{"formula": "Ca2CrH6", "sg": "Fm-3m", "case": "(111) surface", "xc": "r2SCAN meta-GGA", "surface energy σ [J m⁻²]": 0.52}
{"formula": "Ta2SbO7", "sg": "Cc, No. 9", "xc": "r2SCAN+rVV10", "calculated density [g/cm^3]": 8.08, "formation energy with respect to competing phases [meV/atom]": 18}
{"formula": "YPtTiTe5", "sg": "C2/m, No. 12", "xc": "r2SCAN+rVV10", "mean atomic volume [Å3/atom]": 28.1}
{"formula": "CrGe3", "sg": "Cmmm, No. 65", "xc": "r2SCAN meta-GGA", "calculated density [g/cm^3]": 5.49, "formation energy with respect to competing phases [meV/atom]": 87, "cohesive energy Ec [eV/atom]": 3.70, "D(EF) [per eV per atom]": 0.17}
{"formula": "Cs9(CN)2Cl7", "sg": "Cm", "xc": "r2SCAN meta-GGA", "calculated band-gap energy [eV]": 5.79}
{"formula": "Ba2AgNbO6", "sg": "Fm-3m, No. 225", "xc": "HSE06 hybrid DFT", "calculated band-gap energy [eV]": 1.71}
{"formula": "alpha-trigermanium tetranitride", "xc": "r2SCAN meta-GGA", "net spin moment [μB per atom]": 0.00}
{"formula": "orthorhombic-II zirconium(IV) oxide", "xc": "r2SCAN meta-GGA", "ΔHf [eV/atom]": -3.65, "experimental value": "ZrO2 (phase not stated): formation enthalpy = -1101 kJ/mol (298 K)"}
{"formula": "WBi", "sg": "Pmma", "xc": "r2SCAN+rVV10", "net spin moment [μB per atom]": 0.00}
{"formula": "Ba2Cl3F13", "sg": "P1", "xc": "r2SCAN meta-GGA", "calculated density [g/cm^3]": 3.11, "cohesive energy Ec [eV/atom]": 2.90}
{"formula": "CsFeO2", "sg": "Cc, No. 9", "xc": "HSE06 hybrid DFT", "highest magnetic moment on any atom [μ_B]": 3.71, "volume magnetization μ0M [T]": 0.00, "energy of the lowest non-ferromagnetic order relative to the ferromagnetic state [meV per magnetic atom]": -334, "experimental value": "CsFeO2 (Pbca): ordered moment = 3.9 μB (for Fe, neutron powder diffraction)"}
{"formula": "Ti2MoN4", "sg": "P63/mmc", "xc": "r2SCAN meta-GGA", "mean atomic volume [Å3/atom]": 11.4}